Calculated properties

Q: What does GGA-PBEsol give for zinc-blende AlN (at the lattice parameters of GaN)?
A: The static dielectric constant κ is 9.4.
When AlN (F-43m) is measured, the static permittivity is 8.07 (film, from the ellipsometric dielectric function).

Task: estimate the GGA-PBEsol result for Ga3AlO6 [R3] (-0.75% uniaxial strain along [0001]).
Answer: static dielectric constant κ 13.7

Task: estimate the GGA-PBEsol result for CaLaAlO4 [I4mm].
Answer: static dielectric constant κ 23.0

Q: What does PBE+D3(BJ) give for WMoS2Se2 [P-6m2] ((0001)-plane biaxial strain: -1%)?
A: The static dielectric constant κ is 13.3.